Simulation summary

Compound & Space group & Method & Electronic permittivity by r2SCAN & experiment \\
\hline
InGaSe$_{2}$ & R3m, no. 160 & r²SCAN & 7.19 & - \\
caesium lead bromide (CsPbBr$_{3}$) & C2/m, no. 12 & r²SCAN & 3.43 & - \\
RbCaCl3 & R-3c & r²SCAN & 2.56 & - \\
zinc phosphorus triselenide (Zn$_{2}$P$_{2}$Se$_{6}$) & R$\bar{3}$, no. 148 & r²SCAN & 7.17 & - \\
TlB$_{2}$F$_{7}$ & P3$_{1}$, no. 144 & r²SCAN & 2.07 & - \\
cubic strontium titanium trioxide & Pm$\bar{3}$m, no. 221 & r²SCAN & 5.64 & electronic permittivity = 5.1 (cubic perovskite, single crystal, ellipsometry) \\
alpha-AgSbS2 & C2/c & r²SCAN & 9.27 & - \\
Cs2Mg(TeO3)2 & P-3m1 & r²SCAN & 3.17 & - \\